{"formula": "Co4Ni4PtAl", "sg": "Cmmm", "xc": "r²SCAN", "maximum on-site magnetic moment [Bohr magnetons]": 2.05, "spontaneous magnetization [T]": 1.02, "abs(P(EF)) [%]": 59, "magnetic energy difference ΔE = E_other − EFM (lowest-energy other order) [meV per magnetic atom]": 8.8}
{"formula": "Ni5O8", "sg": "P3121, no. 152", "xc": "r²SCAN+U", "maximum on-site magnetic moment [Bohr magnetons]": 1.61, "spontaneous magnetization [T]": 0.00, "magnetic energy difference ΔE = E_other − EFM (lowest-energy other order) [meV per magnetic atom]": -15}
{"formula": "AlGeVO5", "sg": "Pnma, no. 62", "xc": "r²SCAN", "maximum on-site magnetic moment [Bohr magnetons]": 1.51, "spontaneous magnetization [T]": 0.00, "magnetic energy difference ΔE = E_other − EFM (lowest-energy other order) [meV per magnetic atom]": -9}
{"formula": "Nb2IF4", "sg": "Im-3m", "xc": "r²SCAN+rVV10", "maximum on-site magnetic moment [Bohr magnetons]": 0.06}
{"formula": "CeSi", "sg": "Pnma, no. 62", "xc": "r²SCAN", "remark": "the magnetic order is undecided", "maximum on-site magnetic moment [Bohr magnetons]": 1.05, "spontaneous magnetization [T]": 0.00, "abs(P(EF)) [%]": 0.00, "magnetic energy difference ΔE = E_other − EFM (lowest-energy other order) [meV per magnetic atom]": -0.4, "measured": "saturation moment per atom = 0.875 μB (orthorhombic FeB-type, single crystal)"}
{"formula": "Ba4CaPt2In", "sg": "I4/mcm", "xc": "r²SCAN", "maximum on-site magnetic moment [Bohr magnetons]": 0.29, "spontaneous magnetization [T]": 0.00, "abs(P(EF)) [%]": 0.00, "magnetic energy difference ΔE = E_other − EFM (lowest-energy other order) [meV per magnetic atom]": -13}
{"formula": "ReTl2O6", "sg": "P42/mnm, no. 136", "xc": "r²SCAN", "maximum on-site magnetic moment [Bohr magnetons]": 0.26, "spontaneous magnetization [T]": 0.00, "abs(P(EF)) [%]": 0.00, "magnetic energy difference ΔE = E_other − EFM (lowest-energy other order) [meV per magnetic atom]": -29}
{"formula": "antiperovskite ZnCo3N", "xc": "r²SCAN", "maximum on-site magnetic moment [Bohr magnetons]": 1.18, "spontaneous magnetization [T]": 0.81, "abs(P(EF)) [%]": 35, "magnetic energy difference ΔE = E_other − EFM (lowest-energy other order) [meV per magnetic atom]": 42}
{"formula": "CuV2O4", "sg": "Fd-3m", "xc": "r²SCAN", "maximum on-site magnetic moment [Bohr magnetons]": 1.30, "spontaneous magnetization [T]": 0.49, "abs(P(EF)) [%]": 100}
{"formula": "Ga4CuCo3", "sg": "Im-3m, no. 229", "xc": "r²SCAN+rVV10", "maximum on-site magnetic moment [Bohr magnetons]": 0.85, "spontaneous magnetization [T]": 0.28, "abs(P(EF)) [%]": 8, "magnetic energy difference ΔE = E_other − EFM (lowest-energy other order) [meV per magnetic atom]": 11}
{"formula": "MnFe3N4", "sg": "P-43m", "xc": "r²SCAN", "maximum on-site magnetic moment [Bohr magnetons]": 3.14, "spontaneous magnetization [T]": 0.10, "abs(P(EF)) [%]": 62, "magnetic energy difference ΔE = E_other − EFM (lowest-energy other order) [meV per magnetic atom]": -241}
{"formula": "NiSbAsO6", "sg": "P312", "xc": "HSE", "maximum on-site magnetic moment [Bohr magnetons]": 1.77, "spontaneous magnetization [T]": 0.00, "magnetic energy difference ΔE = E_other − EFM (lowest-energy other order) [meV per magnetic atom]": -5}
{"formula": "BaSr3Fe2Ti2O12", "sg": "P4/mmm", "xc": "r²SCAN+U", "remark": "the magnetic order is undecided", "maximum on-site magnetic moment [Bohr magnetons]": 3.51, "spontaneous magnetization [T]": 0.39, "abs(P(EF)) [%]": 71, "magnetic energy difference ΔE = E_other − EFM (lowest-energy other order) [meV per magnetic atom]": 1}
{"formula": "AuGdO3", "sg": "Pbcm, no. 57", "xc": "r²SCAN", "maximum on-site magnetic moment [Bohr magnetons]": 6.87, "spontaneous magnetization [T]": 0.00, "magnetic energy difference ΔE = E_other − EFM (lowest-energy other order) [meV per magnetic atom]": -1}
{"formula": "CoNdGe", "sg": "P4/nmm, no. 129", "xc": "r²SCAN+rVV10", "remark": "4f moments left out", "maximum on-site magnetic moment [Bohr magnetons]": 1.47, "spontaneous magnetization [T]": 0.00, "abs(P(EF)) [%]": 0.00, "magnetic energy difference ΔE = E_other − EFM (lowest-energy other order) [meV per magnetic atom]": -38}
{"formula": "Hg4Ra5Sb2", "sg": "P-3m1, no. 164", "xc": "r²SCAN+D4", "remark": "the magnetic order is undecided", "maximum on-site magnetic moment [Bohr magnetons]": 0.03, "spontaneous magnetization [T]": 0.02, "abs(P(EF)) [%]": 18}
{"formula": "Mo2NiO7", "sg": "P-1, no. 2", "xc": "r²SCAN+U+rVV10", "maximum on-site magnetic moment [Bohr magnetons]": 1.68, "spontaneous magnetization [T]": 0.00, "magnetic energy difference ΔE = E_other − EFM (lowest-energy other order) [meV per magnetic atom]": -2}
{"formula": "W2VNi3O12", "sg": "P2/c, no. 13", "xc": "r²SCAN", "maximum on-site magnetic moment [Bohr magnetons]": 1.45, "spontaneous magnetization [T]": 0.32, "abs(P(EF)) [%]": 83, "magnetic energy difference ΔE = E_other − EFM (lowest-energy other order) [meV per magnetic atom]": 14}
{"formula": "CrPmO3", "sg": "Pnma, no. 62", "xc": "r²SCAN", "remark": "4f moments left out", "maximum on-site magnetic moment [Bohr magnetons]": 2.34, "spontaneous magnetization [T]": 0.00, "magnetic energy difference ΔE = E_other − EFM (lowest-energy other order) [meV per magnetic atom]": -51}
{"formula": "ZrRu2", "sg": "Fd-3m", "xc": "r²SCAN", "remark": "the magnetic order is undecided", "maximum on-site magnetic moment [Bohr magnetons]": 0.28, "spontaneous magnetization [T]": 0.00, "abs(P(EF)) [%]": 0.00, "magnetic energy difference ΔE = E_other − EFM (lowest-energy other order) [meV per magnetic atom]": -0.9}
{"formula": "CoFeSi2", "sg": "P21, no. 4", "xc": "r²SCAN", "maximum on-site magnetic moment [Bohr magnetons]": 0.76, "spontaneous magnetization [T]": 0.29, "abs(P(EF)) [%]": 29, "magnetic energy difference ΔE = E_other − EFM (lowest-energy other order) [meV per magnetic atom]": 18}
{"formula": "TaCrPb2O6", "sg": "R-3, no. 148", "xc": "r²SCAN", "maximum on-site magnetic moment [Bohr magnetons]": 2.37, "spontaneous magnetization [T]": 0.00, "magnetic energy difference ΔE = E_other − EFM (lowest-energy other order) [meV per magnetic atom]": -22}
{"formula": "Ni9SiTe2", "sg": "P-4m2, no. 115", "xc": "r²SCAN", "remark": "the magnetic order is undecided", "maximum on-site magnetic moment [Bohr magnetons]": 0.51, "spontaneous magnetization [T]": 0.24, "abs(P(EF)) [%]": 28, "magnetic energy difference ΔE = E_other − EFM (lowest-energy other order) [meV per magnetic atom]": 0.0}
{"formula": "In7GdSe19S", "sg": "P21, no. 4", "xc": "r²SCAN", "remark": "the magnetic order is undecided", "maximum on-site magnetic moment [Bohr magnetons]": 6.95, "spontaneous magnetization [T]": 0.10, "magnetic energy difference ΔE = E_other − EFM (lowest-energy other order) [meV per magnetic atom]": 0.0}
{"formula": "MnCa3N3", "sg": "Cmcm, no. 63", "xc": "r²SCAN", "maximum on-site magnetic moment [Bohr magnetons]": 1.56, "spontaneous magnetization [T]": 0.00, "magnetic energy difference ΔE = E_other − EFM (lowest-energy other order) [meV per magnetic atom]": -33}
{"formula": "Ga15GdAs16", "sg": "I-43m, no. 217", "xc": "r²SCAN", "remark": "the magnetic order is undecided", "maximum on-site magnetic moment [Bohr magnetons]": 7.02, "spontaneous magnetization [T]": 0.11, "magnetic energy difference ΔE = E_other − EFM (lowest-energy other order) [meV per magnetic atom]": 0.0}
{"formula": "Ti4CuAu3", "sg": "Pmma", "xc": "r²SCAN", "maximum on-site magnetic moment [Bohr magnetons]": 0.95, "spontaneous magnetization [T]": 0.00, "abs(P(EF)) [%]": 0.00, "magnetic energy difference ΔE = E_other − EFM (lowest-energy other order) [meV per magnetic atom]": -12}
{"formula": "CsZr6C4Bi3", "sg": "R-3m, no. 166", "xc": "r²SCAN", "remark": "the magnetic order is undecided", "maximum on-site magnetic moment [Bohr magnetons]": 0.08, "spontaneous magnetization [T]": 0.04, "abs(P(EF)) [%]": 2}
{"formula": "FePt3Ga4", "sg": "R3", "xc": "r²SCAN", "remark": "the magnetic order is undecided", "maximum on-site magnetic moment [Bohr magnetons]": 2.59, "spontaneous magnetization [T]": 0.00, "abs(P(EF)) [%]": 0.00, "magnetic energy difference ΔE = E_other − EFM (lowest-energy other order) [meV per magnetic atom]": -3}
{"formula": "Sn4FeMn", "sg": "P4/m, no. 83", "xc": "r²SCAN", "maximum on-site magnetic moment [Bohr magnetons]": 3.58, "spontaneous magnetization [T]": 0.00, "abs(P(EF)) [%]": 0.00, "magnetic energy difference ΔE = E_other − EFM (lowest-energy other order) [meV per magnetic atom]": -53}
{"formula": "V7Nb7NiAsO32", "sg": "P1, no. 1", "xc": "r²SCAN+U", "remark": "the magnetic order is undecided", "maximum on-site magnetic moment [Bohr magnetons]": 1.67, "spontaneous magnetization [T]": 0.16, "magnetic energy difference ΔE = E_other − EFM (lowest-energy other order) [meV per magnetic atom]": -11}
{"formula": "MoIn31Sn15SbTe16", "sg": "P1", "xc": "r²SCAN+rVV10", "maximum on-site magnetic moment [Bohr magnetons]": 2.57, "spontaneous magnetization [T]": 0.00, "abs(P(EF)) [%]": 0.00, "magnetic energy difference ΔE = E_other − EFM (lowest-energy other order) [meV per magnetic atom]": -4}